Benchmark for Na3GaB4O9 (P21/m)

Volume
- lab: 10.63 Å³/atom (293 K, diffraction)
- calculated, DFT (r2SCAN): 10.65 Å³/atom